Simulation summary

Formula & Symmetry & Case & experimental value & Method & Remark & Result \\
\hline
L10 AuCu & - & - & - & WC & - & DOS near E$_F$ (about ±0.2 eV) 0.286 states/eV per atom; polarization-averaged intraband plasma energy 7.974 eV; free-carrier plasma energy in the ab plane 7.902 eV; ħω_p,c 8.116 eV; orientationally averaged ρλ figure of merit 8.660 10⁻¹⁶ Ω m²; ab-plane ρ × λ 8.452 10⁻¹⁶ Ω m² \\
cubic W & Im-3m, #229 & - & bulk modulus 311 GPa (293 K) & GFN1-xTB (tight binding) & - & incompressibility 283 GPa \\
monoclinic Al2 As1 Ga1 Sb2 & Cm, #8 & - & - & DFT (LDA) & - & directionally averaged hole effective mass (harmonic mean) 0.152 mₑ; Hill-averaged shear modulus G$_H$ 35.99 GPa; VRH-averaged elastic modulus E 90.34 GPa; Poisson's ratio (Hill) 0.255; Vickers hardness predicted by an empirical model 5.434 GPa \\
orthorhombic O8 Sn1 Ti2 Zr1 & Imm2, #44 & - & - & DFT (PBE) & - & directionally averaged hole effective mass (harmonic mean) 2.107 mₑ \\
monoclinic ordered GeS$_{0.5}$Te$_{0.5}$ & Pm, #6 & shear strain of +3% between the [001] and [010] directions & - & DFT (PBEsol) & without LO-TO splitting & maximum zone-center phonon frequency (no LO-TO splitting) 244 cm-1 \\
cubic Ag1 La1 & Pm-3m, #221 & - & - & revPBE & - & DOS near E$_F$ (about ±0.2 eV) 1.067 states/eV per atom; mean Fermi speed 4.648 10⁵ m/s; polarization-averaged intraband plasma energy 5.187 eV; orientationally averaged ρλ figure of merit 10.22 10⁻¹⁶ Ω m² \\
tetragonal Ge2 O3 Sn1 & P4/mmm, #123 & - & - & DFT (r2SCAN) & - & V/N 13.8 Å^3/atom \\
orthorhombic Co1 Hf1 W1 & Fmmm, #69 & (100) in-plane biaxial strain of -0.75% & - & CHGNet 0.3.0 (machine-learned potential) & - & elastic strain energy 1.296 meV atom⁻¹; average in-plane normal stress (+ tensile, − compressive) -1.675 GPa \\
trigonal ordered Sn$_{0.375}$Si$_{0.625}$ & P3m1, #156 & - & - & LAK & - & V/N 26.0 Å^3/atom \\
Ca2Cu6P5 & I4/mmm & +1% biaxial strain in the (001) plane & - & PBE+D3(BJ) & - & DOS near E$_F$ (about ±0.4 eV) 0.203 states/eV per atom \\
orthorhombic Co1 H3 Pb1 & Cmcm, #63 & (010) in-plane biaxial strain of +2.4% & - & DFT (LDA) & - & V/N 10.8 Å^3/atom \\
tetragonal O6 Ru1 Sn1 Sr2 & P4/mmm, #123 & - & - & DFT (PBEsol) & - & DOS near E$_F$ (about ±0.2 eV) 0.491 states/eV per atom; spin polarization near the Fermi level -4.91 %; maximum spin magnetic moment on a single atom 0.296 μB \\
CdI2-type SnSe$_2$ & - & +1% axial strain in the [1-100] direction & unstrained SnSe2 (1T layered hexagonal (trigonal), P-3m1): band gap 1.0 eV (optical absorption) & rev-vdW-DF2 & doubtful: the gap is so narrow that the bands may be crossed or inverted & calculated E$_{gap}$ 0.14 eV \\
NiAs-type TiSb & P6$_3$/mmc, #194 & - & - & r²SCAN+rVV10 & - & DOS near E$_F$ (about ±0.2 eV) 0.855 states/eV per atom \\
spinel Co$_2$SiO$_4$ & - & - & - & DFT (PBEsol) & - & net spin moment 0.86 μ_B/atom \\
cubic Cd1 Cl2 & Fm-3m, #225 & - & Cd1 Cl2 (R-3m): formation enthalpy -391.5 kJ/mol (298 K) & PBE+D3(BJ) & - & formation energy from the elements -1.01 eV atom⁻¹ \\
monoclinic ordered Cd$_{0.5}$Zn$_{0.5}$Cl$_2$ & C2/m, #12 & (100) in-plane biaxial strain of +2.4% & - & PET-MAD-S 1.6+D3(BJ) (machine-learned potential) & - & elastic strain energy 7.124 meV atom⁻¹; average in-plane normal stress (+ tensile, − compressive) 2.015 GPa \\
monoclinic Mo1 Si4 Ti2 Zr1 & Pm, #6 & -3% axial strain in the [001] direction & - & DFT (r2SCAN) & - & DOS near E$_F$ (about ±0.2 eV) 0.515 states/eV per atom \\
orthorhombic As1 Nb1 P1 Ta1 & Imm2, #44 & (001) in-plane biaxial strain of -0.75% & - & DFT (r2SCAN) & - & d$_{max}$ from Nb to its first coordination shell 2.615 Å; ε$_{zz}$ (z normal to the (001) plane) 0.729 % \\
monoclinic Ge1 Mg2 O2 Se2 & Cm, #8 & -1.5% axial strain in the [010] direction & - & DFT (PBEsol) & - & calculated minimum vertical band gap 0.644 eV \\
cubic La2 Ni1 S6 Ti1 & Fm-3m, #225 & - & - & DFT (PBE) & - & DOS near E$_F$ (about ±0.2 eV) 0.314 states/eV per atom \\
tetragonal Hf1 Mn1 P1 & P4/nmm, #129 & - & - & AM05 & - & DOS near E$_F$ (about ±0.2 eV) 0.471 states/eV per atom; spin polarization near the Fermi level -32.68 %; maximum spin magnetic moment on a single atom 1.780 μB \\
cubic perovskite PbTiO$_3$ & - & in the unit cell of BaTiO$_3$ & unstrained PbTiO3 (P4mm): Young's modulus 81 GPa (298 K); unstrained PbTiO3 (cubic paraelectric, Pm-3m): C11 234 GPa (783 K), C44 62 GPa (783 K) & DFT (PBEsol) & - & Hill-averaged shear modulus G$_H$ 84.98 GPa; VRH-averaged elastic modulus E 215.0 GPa; elastic stiffness coefficient c$_{11}$ 251.4 GPa; elastic stiffness coefficient c$_{12}$ 103.2 GPa; elastic stiffness coefficient c$_{44}$ 93.11 GPa \\
trigonal Mo4 S5 Se1 Te2 & P3m1, #156 & under 1 GPa & - & PBE+D3(BJ) & doubtful & DOS near E$_F$ (about ±0.4 eV) 0.116 states/eV per atom \\